According to vdW-DF-C09, RuIrGa2 [Fm-3m] has a volume per atom of 13.7 Å3/atom. According to DFT (LDA), Hg2 S1 Se3 Zn2 [R3m] has a volume per atom of 24.0 Å3/atom. At the DFT-PBEsol level, the Sr-Co-Au compound Sr4CoAu [P4/mmm] (remark: doubtful) shows a largest on-site spin moment of 0.001 μB and a spin polarization P close to the Fermi level of -25.76 %. At the SevenNet-0 (machine-learned potential) level, CoS (cobalt sulfide) [P63/mmc] (constrained to the TaS lattice) (remark: without LO-TO splitting) shows a highest-frequency Γ mode without LO–TO splitting of 126 cm-1. At the DFT-r2SCAN level, Br1 H1 Se1 Tl2 [P21/m] (remark: doubtful: two programs disagree under PBEsol) shows a lattice constant b of 4.834 Å. At the DFT-r2SCAN level, the Ti-W compound Ti3W5 [C2] shows an EPC constant λ of 0.496 and an average distance an electron travels between collisions at 300 K of 4.678 nm. According to DFT-PBEsol, Li1 Na1 Se4 Si1 Zn1 [Pc] has a heat of formation of -0.78 eV per atom. According to rVV10, Hf1 S3 Te1 Zr1 [P3m1] (biaxial ε_∥ = -0.75%, (0001) plane) has a volume per atom of 24.6 Å3/atom. According to DD-r2SCANH, Li2MgCdSb2 (lithium magnesium cadmium antimonide) [P-4m2] has a calculated VBM–CBM gap of 1.76 eV. At the mTASK level, InAlSb2 [P3m1] (+3% biaxial strain in the (11-20) plane) shows a calculated smallest valence-to-conduction band gap at the same k-point of 0.777 eV. At the GAM level, As1 In6 P3 Sb2 [P3m1] shows a heat of formation of -0.01 eV per atom. According to DFT-HSE06, Al5P2Sb2As [P1] (remark: doubtful: it includes the strain energy of another functional's geometry) has a mixing energy relative to Al5P2As3 and Al5P2Sb3 in the C2 structure of 9.016 meV per atom. According to PET-MAD-S 1.6 (machine-learned potential), CsRb2Br3 (cesium rubidium bromide) [P-3m1] has a min. optical phonon freq. at Γ (imag. as negative) of 42.48 cm-1. According to DFT-PBEsol, Cd2 Hg1 Se1 Te2 [Cm] has a bulk modulus K of 44 GPa. According to vdW-DF2, Mg1 Pb4 S1 Se4 [R3m] has a heat of formation of -0.68 eV per atom. According to MACE-MPA-0+D3(BJ) (machine-learned potential), Cs2TiSe3 (cesium titanium selenide) [Cmcm] has a min. optical phonon freq. at Γ (imag. as negative) of 26.16 cm-1. According to r2SCAN+rVV10, RbAg2AuS2 (rubidium silver gold sulfide) [C2/m] (biaxial ε_∥ = +1.6%, (010) plane) has a volume per atom of 27.0 Å3/atom. At the PET-OMAD-S+D3(BJ) (machine-learned potential) level, rutile GeO2 [P42/mnm] shows a volume per atom of 9.3 Å3/atom. In the lab, it shows a volume of 9.23 Å³/atom (diffraction). According to DFT-r2SCAN, Hg3 S1 Te4 Zn2 [Cm] has a mass per unit volume of 6.945 g/cm^3, an average nearest-neighbour interatomic distance of 2.607 Å, an a-axis lattice constant of 14.64 Å, a lattice constant b of 4.423 Å, a c of 10.81 Å and a conventional unit-cell parameter β of 119.4 °. At the r2SCAN+rVV10 level, In2ZrF6 (indium zirconium fluoride) [P-3m1] (-3.6% (0001) biaxial strain, out-of-plane dimension fixed) shows a total energy per atom referenced to zero strain of 7.797 meV per atom and a direction-averaged in-plane stress σ_ip (positive for tension) of -2.203 GPa. According to DFT-HSE06, MgHgIn2F10 (magnesium mercury indium fluoride) [P-1] has a calculated VBM–CBM gap of 4.49 eV. According to DFT-r2SCAN, KCaI2Br [P1] (+1% biaxial strain in the (001) plane) has a volume per atom of 42.7 Å3/atom. At the DFT-HSE06 level, the Ni-In-Sn compound Ni3InSn2 [P6/mmm] (biaxial ε_∥ = -1.5%, (0001) plane) shows a calculated VBM–CBM gap of 0.00 eV. According to SevenNet-0 (machine-learned potential), C4 Si3 Zr1 [P-4m2] has a min. optical phonon freq. at Γ (imag. as negative) of 129.5 cm-1. According to TASK, Ge3 Si2 Sn1 [Cm] (biaxial ε_∥ = +1%, (001) plane) has a calculated VBM–CBM gap of 0.64 eV. At the DFT-r2SCAN level, CsK3Au2Bi2 [Pm] (remark: doubtful) shows a reciprocal of the direction-averaged inverse hole effective mass of 1.945 mₑ. According to DFT-HSE06, the Cd-Co-Ni-Pb compound CdCoNiPb [F-43m] has a calculated VBM–CBM gap of 0.00 eV. At the DFT-HSE06 level, hexagonal LiO [P63/mmc] shows a calculated VBM–CBM gap of 4.33 eV. In the lab, it shows an optical gap of 3.0 eV (powder, 295 K, UV/Vis diffuse reflectance). At the HISS level, ordered Sn1.5Si0.5Pb3 [R3m] shows a calculated VBM–CBM gap of 0.00 eV. According to DFT-r2SCAN, the Sc-Ni-Zn compound ScNi2Zn [Immm] has a volume per atom of 13.4 Å3/atom. According to PBEsol+DMFT, CuF3 [P6322] (-2% biaxial strain in the (10-10) plane) has a largest local d moment surviving at long times in the paramagnet of 1.785 μB and a maximum instantaneous local moment of a d shell of 1.835 μB. According to MACE-MPA-0 (machine-learned potential), Fe8B3C [P422] has a volume per atom of 8.9 Å3/atom.